DFT results

Cd2ZnO2Cl2 [C2/m] was studied in PBEsol+D3(BJ) (remark: doubtful: it includes the strain energy of another functional's geometry), where its E_form equals -1.22 eV atom⁻¹.
Within HSE06, MgHgSe2 [Cc] is found to have a computed band-gap energy of 1.52 eV.
Within mBJ, Li2SnO3 [Cmc21] is found to have a hole effective mass (harmonic mean over directions) of 2.027 mₑ.
In the lab, WSe2 (2H (Bernal-stacked) bilayer, P63/mmc) shows a hole mass of 0.38 m_e (few layers, 2 layers, scanning SET compressibility). Within rev-vdW-DF2, WSe2 [P-6m2] (at 4 GPa) is found to have a hole effective mass (harmonic mean over directions) of 1.130 mₑ.
Within LDA, NpNi2Pb2 [I4/mmm] is found to have a density of states N(E) averaged over approximately E_F ± 0.4 eV of 2.254 states/eV per atom and a maximum local spin moment of 3.923 μ_B.
Sb4SeTe5 [Imm2] was studied in SevenNet-l3i5 (machine-learned potential), where its volume per atom equals 31.5 A^3/atom.
Within GLLB-SC, BeP2 [P21/c] (+0.5% (010) biaxial strain) is found to have a hole effective mass (harmonic mean over directions) of 0.450 mₑ.
Within LDA, Ti2SnSe6 [P-31m] (sheared by +1.2% between the [11-20] and [1-100] axes) is found to have a computed band-gap energy of 0.00 eV.
Within PBEsol, VGaO3 [R3c] (on the lattice of AlGaO3) is found to have a density of states N(E) averaged over approximately E_F ± 0.2 eV of 0.540 states/eV per atom, a spin polarisation in the vicinity of the Fermi level of 100 % and a maximum local spin moment of 1.825 μ_B.
Within r2SCAN+rVV10, C8H18N2S4 [C2/m] (remark: doubtful: it includes the strain energy of another functional's geometry) is found to have an E_form of -0.15 eV atom⁻¹.
YFe2Ge2 [I4/mmm] was studied in vdW-DF-cx (remark: doubtful: it relaxed to a cell whose proportions differ from the given one's by over 8%), where its density of states N(E) averaged over approximately E_F ± 0.2 eV equals 0.984 states/eV per atom, its spin polarisation in the vicinity of the Fermi level equals -47.50 % and its maximum local spin moment equals 0.513 μ_B.
Within r2SCAN+rVV10+SOC, Fr3RbCu4 [Pmmm] (+1% (001) biaxial strain) is found to have a volume per atom of 37.8 A^3/atom.
Within CHGNet 0.3.0 (machine-learned potential), Fe13Ge3 [Pm-3m] (-1.5% [110] uniaxial strain) is found to have a volume per atom of 11.7 A^3/atom.
In experiments on C18H10Cl2O2S2 (P-1) at ambient pressure, the optical gap is 2.08 eV (295 K, optical spectroscopy). Within r2SCAN+D4, C18H10Cl2O2S2 [P-1] (at 4 GPa) is found to have a computed minimum direct band gap of 1.277 eV.
CdZn4Se3Te2 [Cm] (+1.6% biaxial (001) strain at constant perpendicular cell length) was studied in PBEsol, where its strain energy equals 4.887 meV per atom and its average in-plane stress (σ_xx + σ_yy)/2 (tensile > 0) equals 1.853 GPa.
Within r2SCAN+D3(BJ)-ATM, hexagonal MoP (sheared by +3.6% between the [11-20] and [0001] axes) is found to have a density of states N(E) averaged over approximately E_F ± 0.2 eV of 0.367 states/eV per atom, a Fermi velocity averaged over the Fermi surface of 6.439 10⁵ m/s, a strain energy of 10.51 meV per atom and a shear stress τ of 6.517 GPa.
As measured, unstrained TiSi (Pnma) has a band gap of 0 eV (metallic, no gap). Within HSE12s, B27 TiSi (sheared by +2.25% between the [001] and [010] axes) is found to have a computed band-gap energy of 0.00 eV.
NaCl-type NpTe was studied in PBEsol, where its density of states N(E) averaged over approximately E_F ± 0.2 eV equals 4.193 states/eV per atom, its Fermi velocity averaged over the Fermi surface equals 0.856 10⁵ m/s, its spin polarisation in the vicinity of the Fermi level equals 89.75 % and its maximum local spin moment equals 3.896 μ_B.
Within PET-OMAD-S (machine-learned potential), Li3PSe4 [I-42m] (remark: without LO-TO splitting) is found to have a highest-frequency Γ mode without LO–TO splitting of 427 1/cm.
Within PBEsol+D3, N [P-1] (at 3 GPa) is found to have an electron effective mass m* of 1.15 mₑ.
Within LDA, Sc2ZrTaN4 [P2/m] is found to have a density of states N(E) averaged over approximately E_F ± 0.2 eV of 0.284 states/eV per atom.
CaMgAg3AuIn2 [R3m] (R3m-ordered, unlike-pair fraction 17%) was studied in r2SCAN, where its density of states N(E) averaged over approximately E_F ± 0.4 eV equals 0.305 states/eV per atom.
Within HSE06, CsMg4SbAs2 [P4/mmm] (+1% (100) biaxial strain) is found to have a volume per atom of 29.5 A^3/atom.
Ba2SrFeSe6 [I4/m] was studied in PBEsol, where its volume per atom equals 28.0 A^3/atom.